Calculated properties

[DFT-r2SCAN] LiCa2RuO6 (I4/m, tetragonal), +0.8% uniaxial strain along [110]: computed energy gap = 0.00 eV
[DFT-PBEsol] Na2TlInCl4 (Imma, orthorhombic), on the lattice of Na2TlInBr4: computed energy gap = 2.71 eV
[DFT (LDA)] Al3Sc2In2N7 (I4/mmm, tetragonal): computed energy gap = 0.51 eV
[DFT-HSE06] Si6CSn4Ge (P1, triclinic), -1.5% biaxial strain in the (010) plane: computed energy gap = 0.33 eV
[DFT-r2SCAN] CrB-type ZrSi, -2% uniaxial strain along [001]: computed energy gap = 0.00 eV; vs expt.: unstrained ZrSi (phase not stated): band gap = 0 eV (metallic, no gap)
[SCAN+rVV10] BaInAlO4 (I4mm, tetragonal): computed energy gap = 1.55 eV
[OFR2] Zr2Ta2C3 (C2/m, monoclinic), at 4.5 GPa: computed energy gap = 0.00 eV
[GW (G₀W₀@HSE06)] Al2SiO5 (Pnnm, orthorhombic): computed energy gap = 8.20 eV; vs expt.: band gap = 9.2 eV (andalusite, 300 K, normal-incidence specular reflectance)
[DD-r²SCANH] Cs6OSe2 (P-3m1, trigonal), at 0.5 GPa: computed energy gap = 3.63 eV
[DFT (LDA)] HfSnO4 (Pmn2_1, orthorhombic), +3% uniaxial strain along [001], other dimensions held: computed energy gap = 1.84 eV
[DFT-HSE06] AuSe (I4/m, tetragonal): computed energy gap = 0.00 eV; vs expt.: AuSe (α, C2/m): band gap = 0.6 eV (bulk)
[rev-vdW-DF2] PbSnO3 (C2/m, monoclinic): computed energy gap = 1.87 eV; vs expt.: PbSnO3 (Fd-3m): band gap = 2.8 eV (powder, UV-vis diffuse reflectance)
[DFT-HSE06] Hf4CrN4 (I4/m), on the lattice of Hf4TiN4: computed energy gap = 0.00 eV
[rev-vdW-DF2] Zr4MoIr3 (I4/mmm): computed energy gap = 0.00 eV
[AM05] MoRu2Ni (P4/mmm, tetragonal), +1.6% uniaxial strain along [100]: computed energy gap = 0.00 eV
[HISS] Co2NiAgAl4 (Pmm2, orthorhombic), on the lattice of Co2NiCuAl4: computed energy gap = 0.00 eV